Crystal	Symmetry	Case	observed	Method	Remark	Result
Mg2CdZnO4	No. 160	-	-	DFT (PBE)	-	mean electron effective mass 0.24 m_e
PtNiGe2(010) surface	No. 11	7.3 Å film	-	DFT (PBE)	-	mean distance to the nearest neighbour 2.397 Å; distance between the film's outermost nuclei 5.617 Å; shortest distance between two atoms 2.336 Å
Nb2WMoS8	No. 25	Mo_S^{0} center (site 4 of 4), 24-atom cell	-	GFN1-xTB (tight binding)	doubtful: the average over energy may be far from the value at the Fermi level itself, and can even change the other way	density of states within about 0.4 eV of the Fermi level 0.784 states/eV per atom
CaMgGe	No. 216	-	-	DFT (r2SCAN)	-	hole mass (harmonic mean over directions) 0.999 m_e; shear modulus (Hill average) 31.77 GPa; Young's modulus (Hill average) 77.16 GPa; elastic constant C11 103.6 GPa; elastic constant C12 15.72 GPa
AlP	No. 44	under +0.8% of biaxial strain in the (110) plane	unstrained AlP (F-43m): band gap 2.52 eV (0 K, indirect)	DFT (r2SCAN)	-	theoretical widest gap near the Fermi level 1.899 eV; theoretical gap between filled and empty levels 1.899 eV
hexagonal GaP	-	-	GaP (P63mc): band gap 2.19 eV (nanostructure, film, 10 K, photoluminescence excitation)	GW (G0W0@PBEsol)	-	theoretical band gap 1.97 eV
In2Ga3AlN6	P3m1	neutral N vacancy (site 2 of 6), 36-atom cell	-	DFT (PBE)	doubtful	net spin moment of the cell 0.124 μB; largest spin moment on one atom 0.013 μB
Nb4CN2	No. 139	-	-	PET-OMAD-S (machine-learned potential)	-	lowest optical phonon at the zone centre (negative if imaginary) 132.0 cm⁻¹
PtPdSi2	No. 31	-	-	DFT (PBEsol)	-	density of states within about 0.4 eV of the Fermi level 0.254 states/eV per atom
ordered Mg0.5Zn0.5Se(10-10) surface	No. 166	5.5 Å film	-	DFT (r2SCAN)	-	electron affinity 3.92 eV
ordered Ge0.25Si0.75	No. 156	V_Si^{0} center (site 8 of 9), 36-atom cell	-	DFT (PBE)	doubtful	net spin moment of the cell 0.123 μB; largest spin moment on one atom 0.012 μB
Tl2Ti2AsPSe10	Cm	-	-	DFT (PBEsol)	doubtful	mean electron effective mass 0.99 m_e
GaSb	P4/mmm	(110) surface, 11.6 Å film	-	DFT (PBEsol)	doubtful: it includes the strain energy of another functional's geometry	surface energy 0.46 J/m2
ordered Cd0.5Hg0.5Te(11-20) surface	No. 160	6.9 Å film	-	WC	-	electron affinity 3.91 eV
FeW7Ni2	Amm2	-	-	WC	doubtful: it includes the strain energy of another functional's geometry	energy of mixing from Fe4Ni and W4Ni in the Fmmm structure 60.78 meV/atom
Hf3SSe2Te3	No. 156	Cl_Te center (site 2 of 3), 16.7% Cl	-	r2SCAN+D3(BJ)	-	density of states within about 0.4 eV of the Fermi level 0.275 states/eV per atom
CdZn5Te6	P1	S substituting for Te (site 2 of 6), 1 in 12	-	DFT (r2SCAN)	-	lattice constant a 4.327 Å; lattice constant b 7.520 Å; lattice constant c 11.46 Å; mean distance from the doped site to its 4 nearest neighbours 2.425 Å; change in volume per atom -2.854 %
ZrNbN2	No. 187	Zr_Nb^{0} center, 36-atom cell	-	DFT (PBE)	-	density of states within about 0.4 eV of the Fermi level 0.382 states/eV per atom
rhombohedral LaAlO3	R-3c	(11-20) surface, 10.7 Å film	-	PW91	-	ionization energy 6.29 eV
Hf3GeO8	C2/m	-	-	DFT-LDA	-	formation energy -3.42 eV/atom
TiWSi4	No. 22	Ta_Ti center, 1 in 6	-	AM05	-	density of states within about 0.4 eV of the Fermi level 0.353 states/eV per atom
Nb2CN	No. 187	-	-	DFT (PBEsol)	-	lattice constant a 2.980 Å; lattice constant c 5.689 Å
ordered In0.5Al0.5N(010) surface	No. 8	8.3 Å film	-	HSE06@PBE	-	ionization energy 6.08 eV
ordered W0.5Mo0.5Se2	-	free-standing 2D crystal	-	HSE06@PBE	-	theoretical band gap 2.06 eV